First-principles data

Within PBE+D3(BJ), a two-dimensional crystal of monoclinic SnZrS4 (C2/m) (1L) is found to have a formation energy per atom of -1.0 eV atom⁻¹.

Within LDA, Ge substituting for P (next to 3 Ba and 6 Li) in LiBaP (P31m) (1 in 9) is found to have a calculated maximum bandgap in the neighbourhood of the Fermi energy of 0.678 eV and a calculated highest occupied to lowest unoccupied eigenvalue gap of 0.000 eV.

A sheet of 1T-HfS2 (P-3m1) (1 layer) was studied in HSE06@PBE, where its calculated bandgap equals 2.1 eV. In the lab, bulk HfS2 (P-3m1) shows a band gap of 1.96 eV (indirect).

monoclinic Al2GaIn2Sb5 (Cm) was studied in HSE06@PBE, where its calculated bandgap equals 0.7 eV.

A tin substitutional on indium (Sn_In) (site 4 of 4) in trigonal ordered InSb0.75As0.25 (P3m1) (1-in-16 replacement) was studied in PBEsol, where its ΔE_sub equals 0.6 eV.

The (11-20) surface of hexagonal indium bismuthide (P63/mmc) (6.5 Å thick layer) was studied in r²SCAN, where its D(E) averaged from about 0.4 eV below to about 0.4 eV above EF equals 0.550 states/eV per atom.

Within PBE, Hf substituting for Zr in ZrCo2 (Fd-3m) (12.5% Hf) is found to have a D(E) averaged from about 0.4 eV below to about 0.4 eV above EF of 1.238 states/eV per atom.

Within PBEsol, 4H-silicon carbide (P63mc) is found to have an average volume per atom of 10 Å³/atom. When SiC (R3m) is measured, the volume is 10.33 Å³/atom (diffraction).

Within PBEsol, Zr2PbSiO8 (I-4m2) is found to have a CBM effective mass of 0.73 m_e.

Within r²SCAN, monoclinic GaInSc2Y4N8 (Cm) (remark: doubtful: it includes the strain energy of another functional's geometry) is found to have a formation energy per atom of -1.5 eV atom⁻¹.

Within PET-OMAD-S (machine-learned potential), Al substituting for Si (next to 2 Mo, 5 Si and 3 W) in WMoSi4 (P21/m) (1 in 16) is found to have a ΔE_sub of 0.2 eV.

Within r²SCAN, As substituting for Si (site 1 of 8) in HfW2TiSi4 (Pm) (1 in 16) is found to have a ΔE_sub of 0.5 eV.

Within PBEsol, a strontium substitutional on potassium (Sr_K) (next to 6 Cl) in rhombohedral ordered KCl0.75Br0.25 (R-3m) (biaxial ε∥ = +1% in (0001) ({111} in cubic indices), 1/16 substitution) is found to have a calculated maximum bandgap in the neighbourhood of the Fermi energy of 4.234 eV and a calculated highest occupied to lowest unoccupied eigenvalue gap of 0.000 eV.

Within PBEsol, WC-type VN (P-6m2) is found to have a Fermi-surface average of vF of 2.539 10⁵ m/s.

Within HSE06@PBE, tetragonal ordered Hf0.75Zr0.25O2 (I-42m) is found to have a calculated maximum bandgap in the neighbourhood of the Fermi energy of 6.389 eV and a calculated highest occupied to lowest unoccupied eigenvalue gap of 6.389 eV.

cubic Ir4ScSm (F-43m) was studied in revPBE (remark: doubtful), where its D(E) averaged from about 0.4 eV below to about 0.4 eV above EF equals 1.609 states/eV per atom and its spin polarization ratio near the Fermi energy equals 61.60 %.

Within LDA, a two-dimensional crystal of 2H-tantalum(IV) sulfide (P63/mmc) (layer count 2) is found to have a WF of 6.2 eV. As measured, TaS2 (P63/mmc) has a work function of 5.6 eV.

The (001) surface of wolframite indium tantalate (P2/c) (10.3 Å thick layer) was studied in HSE06, where its ionization potential (IP) equals 7.8 eV.

Within PET-OMat-S (machine-learned potential), tetragonal NiW (P4/mmm) is found to have a formation energy per atom of 0.1 eV atom⁻¹.

The (001) surface of rock-salt lead(II) sulfide (11.9 Å thick layer) was studied in r²SCAN, where its CBM depth below vacuum equals 2.9 eV. As measured, PbS (Fm-3m) has an electron affinity of 4.6 eV (300 K).

beta-Nb2N (P-31m) was studied in PBEsol, where its average volume per atom equals 13 Å³/atom.

Within PET-MAD-S 1.6 (machine-learned potential), orthorhombic Ga2InScN4 (Imma) is found to have a formation energy per atom of -0.6 eV atom⁻¹.

Within GFN1-xTB (tight binding), hexagonal diamond Si (P63/mmc) is found to have a c44 of 34.70 GPa, a Poisson's ratio (Voigt–Reuss–Hill average) of 0.272, a polycrystalline P-wave velocity of 8.208 km/s, a transverse wave speed cT in a polycrystalline solid of 4.597 km/s and a θD from elastic constants of 543.4 K. Experimentally, Si (Fd-3m) has a longitudinal speed of sound of 9 km/s (anisotropic). Experimentally, Si (cubic, Fd-3m) has a Poisson's ratio of 0.28 and a transverse speed of sound of 5.344 km/s (0 K). Experimentally, Si (diamond, Fd-3m) has a Debye temperature of 658 K.

monoclinic CdLi3Na3Br8 (C2/m) was studied in SevenNet-l3i5+D3(BJ) (machine-learned potential), where its formation energy per atom equals -1.6 eV atom⁻¹.